Computed values

With HSE06, we obtain for Mn3FeNi4 (P4/mmm) a net spin moment of 2.4 μB/atom.

Calculations on Fe2Pd5 (C2/c) (uniaxially strained by -1.6% along [010]) with PBEsol yield a net spin moment of 1.1 μB/atom.

Calculations on Sc3Mn2Pd (P4/mmm) (fixed Ti3Mn2Pd cell) with OFR2 yield a net spin moment of 0.4 μB/atom.

Calculations on Ca2CoCuO4 (Immm) (Immm ordered phase, 100% dissimilar pairs) with HSEsol yield a net spin moment of 0.4 μB/atom.

With r2SCAN, we obtain for Fe2Mn (C2/m) (+3% strain along [010], no Poisson relaxation) a net spin moment of 0.0 μB/atom.

With PBEsol, we obtain for Fe2Pt (C2/m) (under 9 GPa pressure) a net spin moment of 1.9 μB/atom.

Calculations on C14H24N2NiO15P4 (C2/c) (at 4 GPa) with LDA+U yield a net spin moment of 0.0 μB/atom.

Calculations on ZrCrAl6 (P4/mmm) with LDA (VWN) yield a net spin moment of 0.2 μB/atom.

With vdW-DF2, we obtain for Sr4CrFeO6 (C2/m) (uniaxially strained by +0.8% along [001]) a net spin moment of 0.2 μB/atom.

With PBEsol, we obtain for Ti2TaFe (I4/mmm) a net spin moment of 0.0 μB/atom.

Calculations on Na2FeH4 (I4/mmm) with optB86b-vdW (remark: doubtful) yield a net spin moment of 0.1 μB/atom.

With PBEsol, we obtain for ZrNi4Sb (F-43m) ((001) biaxial strain, ε∥ = +2.4%, ε⊥ = 0) a net spin moment of 0.2 μB/atom.

Calculations on MnI3 (P63/mcm) (spins 90° spiral) with rev-vdW-DF2 yield a net spin moment of 0.0 μB/atom.

Calculations on Y3CoScS7 (P63) (on the lattice of Y3CoAlS7) with PBEsol yield a net spin moment of 0.1 μB/atom.

With r2SCAN, we obtain for Ru3Co2Rh3 (Pmm2) a net spin moment of 0.6 μB/atom.

Calculations on CrPt3As2 (Ibam) with HSE06 (remark: not the ground state) yield a net spin moment of 0.5 μB/atom.

With r2SCAN, we obtain for MnCo2Ni (P4/mmm) (remark: doubtful: it relaxed to a cell whose proportions differ from the given one's by over 8%) a net spin moment of 2.0 μB/atom.

Calculations on Y2Co5As2 (P4/mmm) with PBEsol yield a net spin moment of 0.1 μB/atom.

With BEEF-vdW, we obtain for CsMnOSe (P4/nmm) (remark: not the ground state) a net spin moment of 1.0 μB/atom.

With r2SCAN, we obtain for MnCoPd2Ni2 (P2/m) (-0.75% uniaxial strain along [010]) a net spin moment of 1.3 μB/atom.

With r2SCAN+rVV10, we obtain for Pt10CoNi (P2/m) (remark: not the ground state) a net spin moment of 0.4 μB/atom.

Calculations on Ni8Zn (I4/mmm) (uniaxially strained by +2% along [110]) with LDA yield a net spin moment of 0.4 μB/atom.

With WC, we obtain for RhCo3Ag3Pt (P-4m2) a net spin moment of 0.8 μB/atom.

With BEEF-vdW, we obtain for Ti4Ir2Co4NiPtAl4 (I-42m) a net spin moment of 0.3 μB/atom.

Calculations on SbMnSe5 (P21/m) with rVV10 yield a net spin moment of 0.4 μB/atom.

Calculations on CaEuFe4Si4 (Cmmm) (biaxially strained by -2% in the (010) plane) with r2SCAN yield a net spin moment of 1.5 μB/atom.

Calculations on Mg2CoCu3O6 (Pm) (parallel (FM) spin order) with LDA yield a net spin moment of 0.0 μB/atom.

Calculations on TlNiInF6 (P312) with HSE06 yield a net spin moment of 0.2 μB/atom.

Calculations on W2Co3Cu (R-3m) (fixed Nb2Co3Cu cell) with HSE06 yield a net spin moment of 1.2 μB/atom.

Calculations on MnZnCd2In3 (C2/m) with SOGGA yield a net spin moment of 0.5 μB/atom.

With PBEsol, we obtain for Mn2CoIn (F-43m) (+3.6% biaxial strain in the (001) plane, other dimensions held) (remark: doubtful) a net spin moment of 0.4 μB/atom. Experimentally, unstrained Mn2CoIn (F-43m) has a saturation moment per atom of 0.475 μB (polycrystal, 5 K, SQUID).

With r2SCAN, we obtain for MgCu2-type PuNi2 a net spin moment of 1.7 μB/atom.